First-principles data

Within rVV10, chalcopyrite cadmium silicon arsenide is found to have a lattice parameter a of 6.007 Å and a lattice parameter c of 11.134 Å. In experiments on it, a = 5.884, c = 10.882 Å (chalcopyrite, 298 K). Within GGA-PBE, La3LuSe6 in Pnnm is found to have an E_form of -1.99 eV/atom. Within vdW-DF-cx, rock-salt TiC in Fm-3m is found to have a lattice parameter a of 4.305 Å. As measured, it has a = 4.328 Å (B1 (NaCl), MC_x). CuInTe2 in I-42d was studied in RPBE, where its lattice parameter a equals 6.378 Å and its lattice parameter c equals 12.811 Å. Experimentally, CuInTe2 (I-42d) has a = 6.179, c = 12.36 Å. tetratitanium heptoxide in P-1 was studied in GGA-PBEsol, where its E_form equals -3.08 eV/atom. In the lab, it shows a formation enthalpy of -3404.5 kJ/mol (single crystal, 298.15 K, 3rd law equilibria). Na2Ti2As2O in I4/mmm was studied in SCAN, where its theoretical minimum direct energy gap equals 0.33 eV. Within DFT-LDA, eta-TiNi3 in P63/mmc is found to have an E_form of -0.54 eV/atom. In experiments on it, the formation enthalpy is -140.16 kJ/mol, or -0.36317 eV/atom (298 K). Lu5Ge3 in P63/mcm was studied in vdW-DF2, where its E_form equals -0.62 eV/atom. When it is measured, the formation enthalpy is -745 kJ/mol (give or take 0.023, at 298 K).